First-principles data

Crystal; Space group; Case; Method; Remark; Result; measured
AgInS2; R-3m; at 4 GPa; PET-MAD-S 1.6 (machine-learned potential); -; V/N 19 A^3/atom; AgInS2 (R-3m) at ambient pressure: volume 19.76 Å³/atom (diffraction)
hexagonal Ta6FeBi2; P-62m, No. 189; -; MACE-MPA-0 (machine-learned potential); -; B_0 176 GPa; -
cubic Ca2AlNbO6; Fm-3m, No. 225; in the Sr2AlNbO6 lattice; SevenNet-l3i5 (machine-learned potential); -; "longitudinal sound velocity v_l (polycrystalline) 7.986 km s⁻¹; transverse sound velocity v_t of the polycrystalline aggregate 4.527 km s⁻¹; Debye temperature Θ_D from the average sound velocity 650.4 K"; -
PuRh3; Pm-3m; -; r²SCAN+SOC; doubtful; N(E) within ~0.2 eV of E_F 2.591 states/eV per atom; -
Au7AgCuSn3; Imm2; +2.4% uniaxial strain along [010]; MACE-MPA-0 (machine-learned potential); -; "strain energy per atom 0.940 meV atom⁻¹; σ_uniaxial (tensile > 0) 0.675 GPa"; -
alpha-CF4; C2/c; at 6 GPa; HSE06+D3; -; V/N 10 A^3/atom; CF4 (C2/c) at ambient pressure: volume 13.28 Å³/atom (diffraction)
triclinic C22H18O2; P-1, No. 2; at 2 GPa; rVV10; without LO-TO splitting; maximum zone-center phonon frequency (no LO-TO splitting) 3181 cm⁻¹; -
hexagonal La3FeGaS7; P6_3, No. 173; NSP calculation; r2SCAN meta-GGA; doubtful: it includes the strain energy of another functional's geometry; energy relative to the ferromagnetically initialized state -331.7 meV per Fe atom; -
Sn2TiTe6; C2/m; -; HSE06+D3(BJ); -; calculated energy band gap 0.0 eV; -
rhombohedral HfV3C3Si; R3m, No. 160; in the HfTa3C3Si lattice; GGA-PBEsol; -; N(E) within ~0.2 eV of E_F 0.824 states/eV per atom; -
Pd3Au2In2; C2/m; -; PET-OMat-S (machine-learned potential); -; "G_VRH 25.81 GPa; Hill-averaged Young's modulus 72.37 GPa; isotropic Poisson ratio (VRH) 0.402; longitudinal sound velocity v_l (polycrystalline) 3.520 km s⁻¹; transverse sound velocity v_t of the polycrystalline aggregate 1.426 km s⁻¹; Debye temperature Θ_D from the average sound velocity 184.7 K"; -
Mg4RhCu2Ag; R-3m; -; GGA-PBEsol; -; ΔH_f -0.2 eV atom⁻¹; -
orthorhombic FePd3; Pmmn, No. 59; parallel spins; GGA-PBEsol; -; "length of lattice vector a 4.374 Å; b 5.439 Å; lattice constant c 4.699 Å; D_calc 11.14 g/cm³; avg. NN distance r_NN 2.685 Å"; -
orthorhombic CuAlSe2; Pmn2_1, No. 31; -; r2SCAN meta-GGA; -; V/N 22 A^3/atom; CuAlSe2 (I-42d): volume 21.54 Å³/atom (diffraction)
Ti3NbC2N2; R-3m; at 6 GPa; r2SCAN meta-GGA; -; V/N 10 A^3/atom; -
rhombohedral Ti4Te3SeH4I4; R3m, No. 160; -; rVV10; -; ΔH_f -0.7 eV atom⁻¹; -
tetragonal Ti2RuNiBi2; I-42d, No. 122; under biaxial strain of -0.8% in the (001) plane; PBE0-1/3; -; calculated minimum vertical band gap 1.794 eV; -
monoclinic YbPt5; Cm, No. 8; under biaxial strain of -1% in the (001) plane; GGA-PBEsol; -; "length of lattice vector a 8.942 Å; b 5.199 Å; lattice constant c 5.228 Å; D_calc 19.05 g/cm³; avg. NN distance r_NN 2.693 Å; shortest bond length from Pt to its first coordination sphere 2.591 Å"; -
monoclinic SrCa2YTe4; P2/m, No. 10; -; BEEF-vdW; -; N(E) within ~0.2 eV of E_F 0.340 states/eV per atom; -
tetragonal HfCo4Ge3; I4/mmm, No. 139; -; HSEsol; doubtful: it relaxed to a cell whose proportions differ from the given one's by over 8%; "elastic stiffness c44 -182.2 GPa; maximum site-projected spin moment 1.215 Bohr magnetons"; -
trigonal In6P3NSb2; P3m1, No. 156; -; r2SCAN meta-GGA; -; calculated energy band gap 0.0 eV; -
TiNi2Si6; Immm; -1% biaxial strain in the (010) plane; r2SCAN meta-GGA; -; calculated energy band gap 0.0 eV; -
BaHOBr; P63mc; on the lattice of SrHOBr; MGGAC; doubtful; hole conductivity effective mass (directional harmonic mean) 3.312 mₑ; -
monoclinic ordered P2Te1.5S1.5; Cm, No. 8; -; HSE06+D3(BJ); -; calculated energy band gap 0.7 eV; -